| Compound | Space group | Case | experimental value | Functional | Remark | Result |
|---|---|---|---|---|---|---|
| P2TeSe8 | C2/m | using the P2TeS8 cell parameters | - | rVV10 | doubtful: it relaxed to a cell whose proportions differ from the given one's by over 8% | density of states within about 0.4 eV of the Fermi level 0.205 states/eV per atom |
| Cr3Te4 | R-3 | using the Mo3Te4 cell parameters | - | r2SCAN | - | density of states within about 0.4 eV of the Fermi level 0.559 states/eV per atom; shear modulus (Hill average) 9.91 GPa; Young's modulus (Hill average) 23.04 GPa; elastic constant C11 26.95 GPa; elastic constant C12 4.83 GPa; elastic constant C13 4.93 GPa |
| Al2Mg2S3Te2 | P-3m1 | - | - | LDA | - | hole mass (harmonic mean over directions) 0.336 m_e |
| rhombohedral potassium niobate | - | shear strain of +1.5% between the [11-20] and [1-100] directions | unstrained KNbO3 (Amm2): refractive index 2.2 (single crystal, at 633 nm) | HSE06+BSE | - | binding energy of the lowest direct exciton 0.716 eV; energy of the lowest bright exciton 4.102 eV; refractive index at 589 nm with excitons 2.326 |
| Ge3Cl2Br4 | P-3m1 | (0001)-plane biaxial strain: +3.6%, cell clamped out of plane | - | r2SCAN+rVV10 | doubtful: the result may have an error that comes from the set-up or the analysis | mean electron effective mass 0.52 electron masses |
| MnCuO2 | P-1 | - | ordered moment 3.05 μB (triclinic, magnetically ordered, powder, for Mn, earlier neutron diffraction) | WC | - | largest spin moment on one atom 3.446 μB |
| B2AsBi | R3m | - | - | HSE06 | - | formation energy 0.46 eV per atom |
| Pd3PtGe4 | Pm | - | - | PBEsol | - | density of states within about 0.2 eV of the Fermi level 0.267 states/eV per atom |
| Sn4CuPd2Ni | C2/m | - | - | r2SCAN | - | mean distance from the Pd site to its 8 nearest neighbours 2.718 Å |
| Cd3NiTi8 | P4/mmm | - | - | LDA | doubtful: it includes the strain energy of another functional's geometry | formation energy -0.14 eV per atom |
| Heusler PbPd2Dy | - | - | - | r2SCAN | - | net magnetic moment 1.21 μB per atom |
| Ga3Ir2Mg2 | C2/m | -1.2% biaxial strain parallel to (001) | - | PET-OMat-S (machine-learned potential) | - | energy relative to the unstrained cell 2.009 meV/atom; mean in-plane stress, positive in tension -1.599 GPa |
| SnHf4S10 | C2/m | - | - | PET-OMAD-S+D3(BJ) (machine-learned potential) | - | shear modulus (Hill average) 30.44 GPa; Young's modulus (Hill average) 75.10 GPa; Poisson's ratio (Hill average) 0.234 |
| CuAg4Ba2Ge3 | P-4m2 | - | - | PBEsol | - | reflectance at 589 nm 54.10 %; refractive index at 589 nm 2.184; extinction coefficient at 589 nm 2.983; refractive index at 193 nm 1.131; extinction coefficient at 193 nm 1.813 |
| wolframite-type gallium tantalate | P2/c | +3% biaxial strain parallel to (001) | GaTaO4 (P2/c): a = 4.592, b = 5.569, c = 4.965 Å (powder, Rietveld refinement, on the paper's own axes) | HSE06 | - | lattice constant a 4.734 Å; lattice constant b 5.739 Å; lattice constant c 4.847 Å; density 7.936 g/cm³; mean distance to the nearest neighbour 1.932 Å; shortest distance from Ga to its first shell of neighbours 1.944 Å |
| AuRbF6 | R-3 | - | - | PBEsol | - | formation energy -1.55 eV per atom |
| In2ZnGeO6 | R3 | - | - | r2SCAN | - | computed band gap 2.08 eV |
| AgCuY2Se4 | C2/m | C2/m-ordered, unlike-pair fraction 0% | - | MACE-MPA-0 (machine-learned potential) | - | energy relative to the Pm order 5.977 meV/atom |
| 2H-NbSe2 | P63/mmc | +4.5% uniaxial strain along [1-100], other dimensions held | unstrained NbSe2 (P63/mmc): band gap 0 eV (a metal, no gap) | HISS | - | computed band gap 0.00 eV |
| NiAs-type molybdenum mononitride | - | shear strain of +5.4% between the [11-20] and [1-100] directions | - | MGGAC | - | density of states within about 0.2 eV of the Fermi level 0.478 states/eV per atom; mean Fermi velocity 6.770 10⁵ m/s |
| CuMgP | P4/nmm | - | - | LDA | - | formation energy -0.46 eV per atom |
| BiIn2LaSe4 | P2/m | - | - | PBE0 | - | computed smallest direct gap 1.586 eV; median energy of the optical transitions 4.054 eV |
| SnZn2Ir4Fe | P4/mmm | - | - | PBEsol | - | shear modulus (Hill average) 91.66 GPa; Young's modulus (Hill average) 244.0 GPa; elastic constant C11 384.1 GPa; elastic constant C12 133.2 GPa; elastic constant C13 201.4 GPa; elastic constant C33 323.4 GPa |
| hexagonal diamond silicon | - | -2.4% biaxial strain parallel to (11-20) | - | r2SCAN | - | energy relative to the unstrained cell 16.99 meV/atom; mean in-plane stress, positive in tension -5.748 GPa |